Computed values

We ran r²SCAN on cubic CaAg2In (110) in Fm-3m (film thickness 4.9 Å) (remark: doubtful) and found that its workfunction is 3.11 eV.

We ran MACE-MPA-0 (machine-learned potential) on trigonal ScPbIO6 in P312 and found that its second-order elastic constant C44 is 34.29 GPa, its Poisson's ratio νH in the Hill approximation is 0.302, its longitudinal wave velocity of the polycrystalline aggregate is 4.842 km/s, its polycrystalline transverse sound velocity is 2.579 km/s and its ΘD (elastic) is 344.8 K.

We ran rVV10 on a two-dimensional (2D) nanosheet of monoclinic MgBrAt in C2/m (1L) (remark: doubtful) and found that its hole eff. mass (directional harmonic avg.) is 0.415 m0.

When IrRh4 in I4/m is calculated with EV93, the average DOS within approximately ±0.2 eV of the Fermi level is 1.274 states/eV per atom.

When a neutral phosphorus vacancy (V_P) (site 2 of 4) in trigonal ordered Hf0.25Zr0.75P in P3m1 (32-atom host supercell, chemical potentials taken from the elemental phases) is calculated with r²SCAN, the ΔEf is 4.00 eV.

We ran rev-vdW-DF2 on orthorhombic GeS in Imma and found that its volume is 26.6 Å^3/atom. Experiment gives GeS (Pnma) a volume of 20.48 Å³/atom (diffraction).

We ran MACE-MPA-0 (machine-learned potential) on tetragonal V3PdCu in I4mm and found that its minimum optical phonon frequency ω_min at the Γ point (imaginary modes negative) is 119.8 cm^-1.

We ran SCAN+rVV10 on the (110) surface of ScRh4 in I4/m (4.3 Å film) (remark: doubtful: it includes the strain energy of another functional's geometry) and found that its surface energy is 2.64 J/m^2.

We ran v2-sregTM on Heusler YAu2In (110) in Fm-3m (film thickness 4.9 Å) (remark: doubtful) and found that its average DOS within approximately ±0.2 eV of the Fermi level is 0.681 states/eV per atom.

When a substitutional lead impurity at the germanium site (Pb_Ge) in tetragonal K2CdGeO4 in I-4 (1 in every 4 substituted) is calculated with TASK, the computed largest eigenvalue gap in the neighborhood of the Fermi level is 2.994 eV and the computed energy of the lowest unoccupied state relative to the highest occupied state is 2.994 eV.

We ran GGA-PBEsol on tetragonal TiNb2B2 (101) in P4/mbm (film thickness 11.5 Å) and found that its surface energy is 3.50 J/m^2.

We ran r²SCAN on rhombohedral CoPt4 (10-11) in R-3m (film thickness 4.7 Å) and found that its workfunction is 5.69 eV.

When a neutral gold-on-scandium antisite (Au_Sc) (site 2 of 2) in hexagonal ScAuSi in P-6m2 (24-atom simulation cell) is calculated with r²SCAN, the avg. 1NN radial relaxation around the defect (+ outward, − inward) is -0.021 angstrom and the maximum host-atom displacement Δr_max is 0.102 angstrom.

We ran HSE on monoclinic Si2S3O in C2 and found that its ρ_calc is 2.244 g cm⁻³, its average nearest-neighbor distance is 1.876 angstrom, its lattice constant a is 9.645 angstrom, its unit-cell edge length b is 5.689 angstrom, its lattice parameter c is 5.256 angstrom and its β (conventional cell) is 120.2 degrees.

We ran HISS on hexagonal C40 TiSi2 (11-20) (film thickness 3.9 Å) and found that its average DOS within approximately ±0.2 eV of the Fermi level is 0.396 states/eV per atom.

We ran rVV10 on a neutral zirconium vacancy (V_Zr) (site 2 of 3) in trigonal ordered Hf0.25Zr0.75S0.25Te1.75 in P3m1 (48-atom simulation cell) and found that its average DOS within approximately ±0.4 eV of the Fermi level is 0.384 states/eV per atom.

When a neutral Nb vacancy (next to 12 Nb and 2 Ru) in Nb4Ru in P-1 (35-atom cell) is calculated with r²SCAN, the average DOS within approximately ±0.4 eV of the Fermi level is 0.813 states/eV per atom.

We ran HSE on a neutral Cd vacancy (site 4 of 6) in Cd6SeTe5 in P3m1 (36-atom cell) (remark: doubtful: the moment doesn't fit the electron count, so bands are partly filled on this k-mesh) and found that its computed largest eigenvalue gap in the neighborhood of the Fermi level is 0.817 eV, its computed energy of the lowest unoccupied state relative to the highest occupied state is 0.000 eV, its total spin moment ms of the cell is 0.507 μ_B and its highest spin moment of any atom is 0.116 μ_B.

When a substitutional zinc impurity at the cadmium site (Zn_Cd) (site 4 of 4) in monoclinic Cd2HgS3 in Cm (1 in every 12 substituted) is calculated with r²SCAN+D4, the computed largest eigenvalue gap in the neighborhood of the Fermi level is 1.023 eV and the computed energy of the lowest unoccupied state relative to the highest occupied state is 1.023 eV.

We ran r²SCAN on neutral interstitial oxygen (O_i) in trigonal TiSi2NbC4 in P3m1 (32-atom simulation cell) and found that its maximum host-atom displacement Δr_max is 0.100 angstrom.

We ran optB86b-vdW on a neutral Au vacancy in Li7AuN2 in Cmmm (40-atom cell) (remark: doubtful: the moment doesn't fit the electron count, so bands are partly filled on this k-mesh) and found that its total spin moment ms of the cell is 0.669 μ_B and its highest spin moment of any atom is 0.018 μ_B.

We ran HSE06+D3(BJ) on monoclinic Sb3AsS6 in P2_1/m and found that its computed bandgap is 0.73 eV.

We ran GGA-PBEsol on tetragonal CdCoOS (100) in P4/nmm (film thickness 11.2 Å) and found that its average nearest-neighbor distance is 2.186 angstrom, its slab thickness between the outermost nuclei is 9.536 angstrom and its shortest interatomic contact is 1.882 angstrom.

When a two-dimensional (2D) nanosheet of trigonal Li2PtBr6 in P-31m (3 layers thick) is calculated with HSE12s, the computed bandgap is 3.04 eV.